First-principles data

| Formula | Symmetry | Case | Theory | Formation energy from the elements [eV/atom] | observed |
|---|---|---|---|---|---|
| NaPd2O4 | Pm | - | PBEsol | -0.76 | - |
| TiCu2Zn3 | P-3m1 | - | r²SCAN | -0.12 | - |
| Tl2PdCl4F2 | I4/mmm | - | r2SCAN+rVV10 | -1.23 | - |
| V2B2C | R-3m | - | r²SCAN | -0.63 | - |
| Ni4CuAl8 | R-3m | - | r²SCAN | -0.53 | - |
| Na2GaBO4 | I-4 | - | r²SCAN | -2.20 | - |
| UMgCoIr5 | P4/mmm | - | PBE | -0.37 | - |
| T′-La2PdO4 | - | - | r²SCAN | -2.83 | - |
| ordered In0.5Al0.5N | Pmc2_1 | - | r2SCAN+rVV10 | -0.88 | - |
| Bi2O2Se | C2/m | - | HSE06+D3 | -0.88 | Bi2O2Se (I4/mmm): formation enthalpy = -438 kJ/mol, or -0.907 eV per atom (give or take 0.035, at 298 K, from decomposition pressures) |
| Na2Be(CO3)2 | C2 | - | PBE0 | -1.88 | - |
| TmPdSn | P-62m | - | PBE | -0.92 | - |
| GdSn2 | Cmcm | - | r²SCAN | -0.62 | - |
| ThU2CO4 | R-3m | - | r²SCAN | -2.95 | - |
| PO2Br | Cc | - | r2SCAN+rVV10 | -1.56 | - |
| PdS2Br6 | C2 | - | r2SCAN+rVV10 | -0.11 | - |
| MnCr3S6 | R3 | - | r²SCAN | -0.97 | - |
| Sr2NiWO6 | P2 | - | r2SCAN+U | -2.36 | - |
| TmPtIn | P-62m | - | PBE | -0.99 | - |
| V6RhSi | Pm-3 | - | r²SCAN | -0.41 | - |
| Al(OH)F2·H2O | C2/m | - | r2SCAN+rVV10 | -2.24 | - |
| Eu2PtSbCl | R3m | - | r²SCAN | -1.57 | - |
| RbPt2In2 | I4/mmm | spin-unpolarized | r²SCAN | -0.41 | - |
| Mn2NiAuSb2 | R3m | - | r²SCAN | -0.29 | - |